## AlP (space group P63mc), on the lattice of AlAs
GW (G₀W₀@PBE) results
computed band gap: 2.83 eV
experiment: unstrained AlP (F-43m): band gap 2.49 eV

## TiMoSe2Te2, sheet, on the lattice of WMoSe2Te2
PBE results
computed band gap: 0.00 eV

## WMoTe4 (space group P-6m2, hexagonal), applied [1-100]–[0001] shear of +2.4%
HSE06@PBE results
computed band gap: 1.11 eV

## Fe6GaSn (space group P-6m2, hexagonal), non-spin-polarized
SCAN results
computed band gap: 0.00 eV

## sphalerite zinc selenide, +0.5% (001) biaxial strain
GW (G₀W₀@PBEsol) results
computed band gap: 2.01 eV
experiment: ZnSe (F-43m): band gap 2.7 eV (p-type)

## wurtzite GaAs (space group P63mc)
GW (G₀W₀@PBE) results
computed band gap: 0.91 eV
experiment: GaAs (phase not stated): band gap 1.42 eV (approximate, undoped)

## GeHf2O6 (space group C2, monoclinic)
r2SCAN0 results
computed band gap: 6.79 eV

## TaPtAs2Br2 (space group Pm, monoclinic), +1% [010] uniaxial strain, lateral dimensions fixed
PBE+D3(BJ) results
computed band gap: 0.00 eV

## K2BrI (space group P4/mmm, tetragonal)
HSE06@PBE results
computed band gap: 3.99 eV

## PdPtSi2 (space group P21/m, monoclinic)
WC results
computed band gap: 0.00 eV

## cubic CaVO3 (space group Pm-3m), at 6 GPa
PBE+U results
computed band gap: 0.00 eV

## Ru2CoNiSi8 (space group R3m, rhombohedral)
vdW-DF-C09 results
computed band gap: 0.00 eV

## Co4HfTiSi4 (space group Cmmm, orthorhombic)
PBE results
computed band gap: 0.00 eV

## HfSn2SSe5, 2D slab, strained +1.5% along both in-plane axes
LDA results
computed band gap: 0.28 eV

## Cs2Pb2Cl3Br3 (space group P-4m2, tetragonal)
PBE results
computed band gap: 1.97 eV
experiment: CsPbBr1.5Cl1.5 (alloy, Pnma): band gap 2.72 eV

## In2GaAlO6 (space group R3, rhombohedral)
PBE results
computed band gap: 1.92 eV